Na3SrBiO5 in P-1
functional: r2SCAN
volume: 14 Å³/atom

NbNiAs2 in Pnma
functional: r2SCAN
volume: 16 Å³/atom
lab value: volume = 15.42 Å³/atom (diffraction)

VReF6 in R-3
functional: r2SCAN+U
volume: 14 Å³/atom

perovskite-type NdRh3B
functional: r2SCAN
volume: 15 Å³/atom
lab value: volume = 14.92 Å³/atom (diffraction)